compound & symmetry & case & theory & remark & result & experiment \\
\hline
Ba2 N1 P1 Sr1 & P4/mmm & - & HSE & - & theoretical min. direct gap 0.440 eV; orientationally averaged effective hole mass (harmonic average) 0.376 m₀ & - \\
Hg2 In3 Na3 Te8 & P$\bar{4}$ & pressure: 1.5 GPa & DD-r2SCANH & - & theoretical min. direct gap 1.661 eV & - \\
hexagonal chromium disilicide & - & +1.5% axial strain in the [11$\bar{2}$0] direction & DD-r2SCANH & - & theoretical min. direct gap 0.998 eV & unstrained CrSi2 (P6222): smallest direct gap 0.67 eV (optical absorption) \\
rock-salt barium selenide & Fm$\bar{3}$m & - & optB88-vdW & - & theoretical min. direct gap 2.567 eV & smallest direct gap 3.66 eV (NaCl type, single crystal, 2 K, direct gap at X point) \\
MgCd5S6 & C222 & - & HSE & - & theoretical min. direct gap 2.458 eV & - \\
ordered Cd$_{0.25}$Hg$_{0.25}$Zn$_{0.5}$Se & P3m1 & - & HSE & - & theoretical min. direct gap 1.085 eV & - \\
bismuth selenobromide & P2$_{1}$/m & under +3.38% shear between [010] and [100] & GLLB-SC & - & theoretical min. direct gap 2.802 eV & BiSeBr (Pnma): smallest direct gap 1.54 eV (film, room-temperature photoluminescence peak) \\
O6 Os1 Ru1 Sr1 & P312 & - & GGA-PBEsol & doubtful: the gap is so narrow that the bands may be crossed or inverted & theoretical min. direct gap 0.039 eV & - \\